DFT results

When monoclinic indium arsenate (InAsO4) (P2/c, monoclinic) is calculated with r²SCAN+rVV10, the V/N is 11 A^3/atom. We ran r²SCAN+rVV10 on the (001) face of tetragonal ZrLuSb (I4/mmm, tetragonal) and found that its workfunction is 2.7 eV. When the (010) surface of KSi3P3 (Pmn21) is calculated with r²SCAN+rVV10, the E_vac − E_VBM is 3.9 eV. We ran r²SCAN on trigonal potassium aluminum molybdate (KAlMo2O8) (P-3m1, trigonal) and found that its electron self-trapping energy is 0.86 eV and its self-trapped electron level depth is 2.02 eV. We ran HSE on scrutinyite-type tin dioxide and found that its computed energy band gap is 3.2 eV. Experiment gives SnO2 (Pbcn) a band gap of 3.74 eV (film, optical transmission). We ran r²SCAN on tetragonal WLiRbO4 (I-4, tetragonal) and found that its electron self-trapping energy is 0.96 eV, its self-trapped electron level depth is 2.46 eV and its E_CBM − E_level for an electron self-trapped on tungsten is 2.46 eV. When PaIr2B2C (I4/mmm) is calculated with r²SCAN, the computed energy band gap is 0.0 eV. When CuBe2GaTe4 (I-4) is calculated with r²SCAN with spin-orbit coupling, the overall weight of one spin axis in the CB-edge spin texture with the r2SCAN meta-GGA is 50 % and the valley splitting at the valence band maximum (r2SCAN) is 0.000 meV. When ZnTe, doped with 10^17 cm⁻³ P, grown at 400 °C with anion share 0.5 is calculated with VASP (PBEsol with hybrid band edges), the log₁₀ of the free-hole density nh in cm⁻³ is 16.96, the acceptor transition level relative to the VBM is 0.0447 eV and the solute supersaturation Δμ is 0.0401 eV. When La2SbI2 (R-3m) is calculated with rev-vdW-DF2, the E_form is -1.4 eV/atom. When ZrO2: monoclinic ZrO2 with 1 Nb added, and 1 O and 1 Zr removed, in charge state +1, structure f4568c is calculated with our DFT code (PBEsol), the E_rel (start = 0) is 0.00 eV. When monoclinic SnZr2Ga4O12 (C2/m, monoclinic) is calculated with r²SCAN, the magnetization M is 0.0 μB per atom. When substitutional In on the Sn site in monoclinic SnThI6 (P21/m, monoclinic) is calculated with r²SCAN+rVV10, the emission linewidth at RT is 0.42 eV and the Huang-Rhys factor of the defect is 51.0. We ran the study of a defect (r²SCAN+rVV10, against HSE06's band edges) on H in an interstitial position in anti-CdCl2-type caesium oxide (R-3m, rhombohedral) and found that its defect formation energy for a midgap Fermi level, minimized over the allowed atomic chemical potentials is -0.26 eV. We ran HSE06 defect energies with PBEsol spin-orbit shift on InSe, doped with 10^18 cm⁻³ Cd, grown at 650 °C with anion share 1 and found that its acceptor transition level relative to the VBM is 0.137 eV. When GaSb:Zn (N_Zn = 10^20.53 cm⁻³, T_growth = 700 °C, anion share = 0.5) is calculated with our DFT code (r²SCAN), the log₁₀ of the free-hole density nh in cm⁻³ is 20.53. We ran DD-r²SCANH on orthorhombic LiSiBO4 (C2221, orthorhombic) and found that its computed energy band gap is 10.6 eV. We ran r²SCAN on the (001) face of tetragonal PtMgBa (P4/nmm, tetragonal) and found that its specific surface energy is 0.2 J m⁻². When 3-fold coordinated VO with a neighboring Sr atom in HfO2 for Δμ(O) = −1 eV is calculated with VASP (PBEsol, Makov-Payne), the thermal ionisation energy of the first trapped electron is 0.977 eV, the optical depth of the first trapped electron is 1.95 eV and the EB is 1.79 eV. We ran r²SCAN+rVV10 on the (100) face of tetragonal beryllium oxide (BeO) (P42/mnm, tetragonal) and found that its E_vac − E_VBM is 7.2 eV. We ran r²SCAN+rVV10 on rhombohedral PbCdB2O6 (R-3, rhombohedral) and found that its E_form is -1.9 eV/atom. When tetragonal scandium niobate (ScNbO4) (I-4, tetragonal) is calculated with r²SCAN (remark: without LO-TO splitting), the ω_max(Γ) is 842 cm-1. When cubic NpBa2LiO6 (Fm-3m, cubic) is calculated with HSE, the computed energy band gap is 3.0 eV. When tetragonal SnGaAgS4 (I-4, tetragonal) is calculated with r²SCAN+rVV10, the magnetization M is 0.0 μB per atom.